First-principles data

crystal	space group	functional	remark	result	experimental value
RhPt3	Pm-3m	rev-vdW-DF2	-	DOS within ~0.4 eV of EF 1.622 states/eV per atom; mixing enthalpy (reference states: Pt and Rh, both in space group Fm-3m) -15.32 meV/atom	-
rock-salt ScSb	Fm-3m	PBE	-	DOS within ~0.4 eV of EF 0.198 states/eV per atom	-
YCu	Pm-3m	PBEsol	-	DOS within ~0.4 eV of EF 0.703 states/eV per atom; arithmetic mean of the Voigt and Reuss shear moduli 38.31 GPa; E_Hill 98.76 GPa; stiffness matrix element C11 125.0 GPa; stiffness matrix element C12 54.41 GPa; stiffness matrix element C44 40.45 GPa	C11 = 116 GPa, C12 = 48.4 GPa (300 K, experiment quoted from Morris et al. 2004), C44 = 31.9 GPa
AlIn3	I4/mmm	PBE	-	DOS within ~0.4 eV of EF 0.430 states/eV per atom	-
half-Heusler MgPdSb	-	LDA	-	DOS within ~0.4 eV of EF 0.384 states/eV per atom	-
Al	R-3m	PBEsol	-	DOS within ~0.4 eV of EF 0.250 states/eV per atom	-
body-centered cubic Ba	-	r2SCAN	-	DOS within ~0.4 eV of EF 1.420 states/eV per atom; free-carrier plasma energy averaged over all directions 2.896 eV; bulk resistivity × MFP, directional mean 25.54 10⁻¹⁶ Ω m²	-
fcc Pb	-	rSCAN	doubtful	DOS within ~0.4 eV of EF 0.468 states/eV per atom	-
Mg2RhAu	P4/mmm	PBEsol	-	DOS within ~0.4 eV of EF 0.315 states/eV per atom; arithmetic mean of the Voigt and Reuss shear moduli 55.46 GPa; E_Hill 143.4 GPa; max. Γ phonon freq. (computed cell) 336.9 cm⁻¹; ν_VRH 0.293; speed of sound (longitudinal, polycrystalline) 4.534 km s⁻¹	-
InSn3	I4/mmm	PBEsol	doubtful: the k-mesh, or the interpolation on it, may be too coarse	DOS within ~0.4 eV of EF 0.467 states/eV per atom	-
MoAl5	P6322	LDA (VWN)	-	DOS within ~0.4 eV of EF 0.201 states/eV per atom	-
Ti4C3N	Pm-3m	PBEsol	-	DOS within ~0.4 eV of EF 0.230 states/eV per atom; arithmetic mean of the Voigt and Reuss shear moduli 208.1 GPa; E_Hill 499.9 GPa; max. Γ phonon freq. (computed cell) 605.4 cm⁻¹; excess enthalpy over a mechanical mixture of Fm-3m TiC and Fm-3m TiN -31.90 meV/atom; ν_VRH 0.201	-